{"formula": "AlN", "sg": "F-43m", "case": "(110) surface, 9.3 Å film", "xc": "PBE+D3(BJ)", "remark": "doubtful: it includes the strain energy of another functional's geometry", "surface energy σ [J/m2]": 2.6}
{"formula": "IrSi₂Ta", "sg": "Pmn2₁", "case": "(100) surface plane, 6.2 Å thin film", "xc": "PBE", "vacuum work function [eV]": 4.6}
{"formula": "reidite (O₄SiZr)", "case": "(001) surface plane, 13.3 Å thin film", "xc": "PBE+rVV10L", "ionization potential [eV]": 7.4}
{"formula": "CsCl-type CoTi", "case": "(110) surface plane, 8.4 Å thin film", "xc": "r2SCAN", "remark": "doubtful", "DOS near EF (about ±0.2 eV) [states/eV per atom]": 0.548, "spin polarization near the Fermi level [%]": 22.26, "largest on-site spin moment [μB]": 1.350}
{"formula": "ordered SnS₁.₅Se₀.₅", "sg": "Ima2", "case": "As substituting for Se (AsSe), sublattice concentration 1/4", "xc": "PBEsol", "length of lattice vector a [Å]": 7.357, "length of lattice vector b [Å]": 10.57, "c-axis length [Å]": 7.331, "mean distance between the dopant and its 3 nearest neighbours [Å]": 2.731, "change in cell volume per atom [%]": -0.831}
{"formula": "ordered Ga₀.₂Al₀.₈As₀.₂Sb₀.₈", "sg": "P1", "xc": "PET-OMat-S+D3(BJ) (machine-learned potential)", "polycrystalline shear modulus in the Voigt-Reuss-Hill approximation [GPa]": 30.72, "Hill Young's modulus EH [GPa]": 78.03, "Hill-averaged Poisson ratio": 0.270, "Vickers hardness HV from an empirical formula [GPa]": 4.639, "polycrystalline P-wave velocity [km s⁻¹]": 4.687, "polycrystalline shear wave velocity [km s⁻¹]": 2.631}
{"formula": "ScGa3In2N6", "sg": "Pm", "xc": "PBEsol", "remark": "doubtful: the cell and its end members may not have kept one structure", "E_mix (ref. Sc₂InN₃ and Ga₂InN₃, both P21/m) [meV atom⁻¹]": 40.88}
{"formula": "ordered In₀.₅Al₀.₅GaO₃", "sg": "R3", "xc": "PBE", "formation energy [eV/atom]": -2.0}
{"formula": "Mo₂Nb₂W", "sg": "I4/mmm", "xc": "PBE", "length of lattice vector a [Å]": 3.208, "c-axis length [Å]": 16.20, "mass density [g/cm3]": 11.19, "mean NN distance [Å]": 2.769, "shortest nearest-neighbor distance [Å]": 2.761}
{"formula": "Al₁₀InMg", "sg": "C2/m", "xc": "MACE-MPA-0 (machine-learned potential)", "polycrystalline shear modulus in the Voigt-Reuss-Hill approximation [GPa]": 21.22, "Hill Young's modulus EH [GPa]": 57.94, "ω_max(Γ) of the simulation cell [cm-1]": 274.6, "E_mix (ref. InAl₅ and MgAl₅, both C2/m) [meV atom⁻¹]": -2.061, "Hill-averaged Poisson ratio": 0.365, "polycrystalline P-wave velocity [km s⁻¹]": 5.592}
{"formula": "Mo₃S₄Se₂", "case": "neutral Se vacancy (VSe) in a sheet, 36-atom supercell", "xc": "vdW-DF2", "electron affinity [eV]": 4.8}
{"formula": "ordered Hf₀.₅Ti₀.₅Cl₄", "sg": "P2", "xc": "r2SCAN+rVV10", "compression modulus [GPa]": 15}
{"formula": "ordered W₀.₂₅Mo₀.₇₅Se₀.₅Te₁.₅", "sg": "Pmm2", "case": "neutral interstitial H atom (Hᵢ), 24-atom supercell, referenced to the pure elements", "xc": "rev-vdW-DF2", "formation energy [eV]": 0.5}
{"formula": "C49-Si₂Ti", "case": "(001) surface plane, 7.2 Å thin film", "xc": "PBE", "DOS near EF (about ±0.2 eV) [states/eV per atom]": 0.458}
{"formula": "N₂SiZn", "sg": "R3m", "xc": "SevenNet-l3i5 (machine-learned potential)", "V/N [A^3/atom]": 11}
{"formula": "ordered Zr₀.₅Ti₀.₅O₂", "sg": "P2₁", "case": "(001) surface plane, 10.3 Å thin film", "experiment": "bulk Zr0.5Ti0.5O2 (alloy, Pbcn): band gap = 3.65 eV (diffuse reflectance at room temperature)", "xc": "r2SCAN", "calculated bandgap energy [eV]": 3.1}
{"formula": "ordered PbS₀.₈Se₀.₂", "sg": "Immm", "case": "(010) surface plane, 5.9 Å thin film", "xc": "PBEsol", "electron affinity [eV]": 3.0}
{"formula": "AsGaNi₂", "sg": "Pmn2₁", "case": "(100) surface plane, 3.5 Å thin film", "xc": "PET-OMat-S (machine-learned potential)", "surface energy σ [J/m2]": 0.9}
{"formula": "ordered In₀.₅Ga₀.₅AlO₃", "sg": "R3", "case": "Sn substituting for Ga (SnGa), sublattice concentration 1/4", "xc": "PBEsol", "substitutional energy [eV]": 2.8}
{"formula": "SeSn₃Te₂", "sg": "P3̄m1", "case": "(112̄0) surface plane, 4.5 Å thin film", "xc": "PBEsol", "calculated bandgap energy [eV]": 1.1}
{"formula": "ordered Ge₀.₅Si₂.₅N₄", "sg": "Pm", "xc": "LDA", "length of lattice vector a [Å]": 7.640, "length of lattice vector b [Å]": 2.925, "c-axis length [Å]": 7.663}
{"formula": "GaLiTe₂", "case": "(112̄0) slab, thickness: approx. 11 Å, indexing: ordered cell", "xc": "optB86b-vdW", "electron affinity [eV]": 4.7}
{"formula": "InTe", "sg": "R3m", "case": "two-dimensional crystal, N = 2 layers", "xc": "PBE+D3(BJ)", "directionally averaged hole effective mass (harmonic mean) [m_e]": 1.086}
{"formula": "CdHgTe₃Zn", "sg": "Imm2", "xc": "SevenNet-l3i5 (machine-learned potential)", "lowest ω_opt(Γ) (< 0 if imaginary) [cm-1]": 27.16}
{"formula": "ordered In₀.₅Ga₀.₅P₀.₂₅As₀.₇₅", "sg": "Cm", "case": "(010) surface plane, 8.2 Å thin film", "xc": "PBEsol", "electron affinity [eV]": 4.0}
{"formula": "ordered GaP₀.₄As₀.₆", "sg": "Imm2", "xc": "PBEsol", "length of lattice vector a [Å]": 3.941, "length of lattice vector b [Å]": 19.69, "c-axis length [Å]": 5.564, "mass density [g/cm3]": 4.887, "mean NN distance [Å]": 2.385, "average distance between Ga and its 4 nearest neighbours [Å]": 2.412}
{"formula": "HfO₄V", "sg": "P4̄2₁m", "xc": "PBEsol", "length of lattice vector a [Å]": 4.664, "c-axis length [Å]": 6.069, "mass density [g/cm3]": 7.381, "mean NN distance [Å]": 1.934, "shortest nearest-neighbor distance [Å]": 1.887}
{"formula": "AlTaTe4", "case": "sheet", "xc": "PBEsol", "DOS near EF (about ±0.4 eV) [states/eV per atom]": 0.360}
{"formula": "AlNiY", "sg": "P6̄2m", "case": "neutral Al antisite on the Ni site (AlNi) (9-fold site), 27-atom supercell", "xc": "PBEsol", "mean outward displacement of first-shell atoms from the defect site [Å]": 0.073, "maximum atomic displacement in the host lattice [Å]": 0.124}
{"formula": "Nb5CrGa2", "sg": "P-4m2", "xc": "vdW-DF", "remark": "doubtful: it includes the strain energy of another functional's geometry", "E_mix (ref. Cr₃Ga and Nb₃Ga, both Pm3̄n) [meV atom⁻¹]": 29.03}
{"formula": "Se₂Sn", "case": "two-dimensional crystal", "xc": "revPBE", "electron affinity [eV]": 5.1}
{"formula": "Hf₃S₄Se₂", "sg": "C2/m", "case": "two-dimensional crystal, 1 ML", "xc": "PBE+D3(BJ)", "formation energy [eV/atom]": -1.5}